Calculated properties

We ran r²SCAN on the tantalum niobium vanadium oxide Ta₂NbVO₁₀ (Pm, #6) (+2% strain applied along the [100] axis) and found that its largest V–ligand distance in the first coordination shell is 2.030 angstrom and its average lateral strain is -0.346 %.

We ran GGA-PBEsol on lithium indium oxide (LiInO₂) (P4₁2₁2, #92) (remark: without LO-TO splitting) and found that its highest optical phonon frequency at Γ is 622 cm^-1.

We ran GGA-PBEsol on Nb4P2O (P-6m2) and found that its volume per atom is 15 A^3/atom.

When CaCoSi₂O₆ pyroxene (magnetic ordering: ferromagnetic) is calculated with r²SCAN, the net spin moment is 0.3 μB per atom.

In experiments on unstrained SiC (4H, P63mc), the band gap is 3.1 eV (298 K). When 4H-silicon carbide (P6₃mc, #186) ((0001) in-plane biaxial strain of +3%) is calculated with HSE06@PBE, the calculated bandgap is 2.9 eV.

We ran SevenNet-0+D3(BJ) (machine-learned potential) on In₂Sb₂SeTe₅ (R3m, #160) and found that its bulk modulus B0 is 40 GPa.

When SbB₂N₃ (P3̄m1, #164) is calculated with LDA (remark: doubtful: it includes the strain energy of another functional's geometry), the formation enthalpy is -0.1 eV/atom.

When Sn₃SiGe₅C₉ (P31m, #157) ((0001) in-plane biaxial strain of +2%) is calculated with SevenNet-0 (machine-learned potential), the E(ε) − E(0) is 12.00 meV atom⁻¹ and the average in-plane stress (tensile positive) is 6.971 GPa.

We ran LDA (VWN) on Zr2CN (P4/mmm) and found that its DOS within ~0.4 eV of EF is 0.258 states/eV per atom.

When the cadmium zinc sulfide CdZn₂S₃ (P3m1, #156) (+1.5% strain applied along the [112̄0] axis) is calculated with CHGNet 0.3.0 (machine-learned potential), the E(ε) − E(0) is 0.673 meV atom⁻¹ and the uniaxial stress σ (positive in tension) is 0.686 GPa.

When Zn₃SeTe₂ (P3m1, #156) is calculated with PET-OMAD-S+D3(BJ) (machine-learned potential) (remark: without LO-TO splitting), the highest optical phonon frequency at Γ is 237 cm^-1.

We ran GGA-PBE on δ-molybdenum mononitride (P6₃mc, #186) and found that its DOS within ~0.4 eV of EF is 0.403 states/eV per atom.

When the Li-Ni-In compound Li₂NiIn (F4̄3m, #216) ((111) in-plane biaxial strain of -2.4%) is calculated with GGA-PBEsol, the volume per atom is 14 A^3/atom.

When SrCr2B2O7 (C2) is calculated with r²SCAN, the largest single-site spin moment (m_max) is 2.740 μB.

When TiNb2MoN4 (P-3m1) (-0.5% biaxial strain in the (0001) plane) is calculated with rev-vdW-DF2, the DOS within ~0.2 eV of EF is 0.390 states/eV per atom.

When a 2D sheet of ruthenium palladium aluminum iodide RuPd₄AlI₂ (+2% in-plane biaxial strain) is calculated with GGA-PBEsol, the E_vac − EF is 4.8 eV.

In the lab, VN (Fm-3m) shows a volume of 8.79 Å³/atom (diffraction). When rock-salt VN (Fm-3m) is calculated with GFN1-xTB (tight binding), the volume per atom is 8 A^3/atom.

When CdZnS2 (P3m1) is calculated with PET-OMat-S (machine-learned potential), the second-order elastic constant C44 is 20.75 GPa.

We ran GGA-PBEsol on the tantalum niobium nitride TaNb₃N₄ (Imm2, #44) (under biaxial strain of +2.4% in the (001) plane, other dimensions fixed) and found that its DOS within ~0.2 eV of EF is 0.205 states/eV per atom, its E(ε) − E(0) is 29.05 meV atom⁻¹ and its average in-plane stress (tensile positive) is 17.82 GPa.

In experiments on In2S3 (R-3c), the volume is 21.83 Å³/atom (diffraction). We ran PBE+D3(BJ) on gamma-indium sulfide (P3̄m1, #164) and found that its volume per atom is 22 A^3/atom.

We ran PET-MAD-S 1.6 (machine-learned potential) on the Pt-Cu-Al compound PtCu₃Al₆ (Pm, #6) (+1% strain applied along the [001] axis) and found that its E(ε) − E(0) is 0.851 meV atom⁻¹ and its uniaxial stress σ (positive in tension) is 1.829 GPa.

When Fe2Co7Ni (P3m1) is calculated with GGA-PBE, the net spin moment is 1.7 μB per atom.

When La2FeCoO6 (P-1) (+3% uniaxial strain along [100]) is calculated with GGA-PBEsol, the cell parameter a is 5.538 angstrom, the b is 5.391 angstrom, the c is 5.409 angstrom, the theoretical density is 7.177 g/cc, the mean NN distance is 2.009 angstrom and the min. O–1NN distance is 1.894 angstrom.

We ran PW91 on the lutetium lanthanum ruthenium silicide LuLaRu₆Si₄ (P6/mmm, #191) (remark: doubtful) and found that its DOS within ~0.4 eV of EF is 0.812 states/eV per atom.

We ran GGA-PBE on InGaPAs (C2) (C2 order) and found that its E − E(I212121 ordering) is 1.108 meV atom⁻¹.

When the lanthanum iridium silicide LaIrSi₃ (I4mm, #107) (under biaxial strain of -2.25% in the (110) plane, other dimensions fixed) is calculated with MACE-MPA-0 (machine-learned potential), the frequency of the lowest Γ-point optical mode (negative values denote imaginary frequencies) is 109.8 cm^-1.

When Zr₃Ge₃N₈ (Imm2, #44) is calculated with GGA-PBE, the electron band mass is 0.26 m_0.

We ran PBEsol0 on tetragonal silicon disulfide ((001) in-plane biaxial strain of +0.75%) and found that its calculated bandgap is 4.5 eV.

When Cd₂SeSO₈ (Pm, #6) is calculated with GGA-PBE (remark: doubtful), the harmonic mean of the directional hole effective masses is 2.181 m_0.

We ran r²SCAN on the strontium calcium ruthenium oxide Sr₂CaRu₃O₉ (P4/mmm, #123) and found that its cell parameter a is 3.927 angstrom, its c is 11.74 angstrom, its theoretical density is 6.077 g/cc and its mean NN distance is 2.117 angstrom.

When SnFeGe (Ima2) (spins alternating (110) planes) is calculated with GGA-PBE, the volume per atom is 17 A^3/atom.

We ran PBE+D3(BJ) on Ga₂SiTe (P3m1, #156) ((0001) in-plane biaxial strain of +1%) and found that its cell parameter a is 4.191 angstrom, its c is 6.904 angstrom, its theoretical density is 4.666 g/cc, its mean NN distance is 2.504 angstrom, its min. Te–1NN distance is 2.742 angstrom and its largest Te–ligand distance in the first coordination shell is 2.860 angstrom.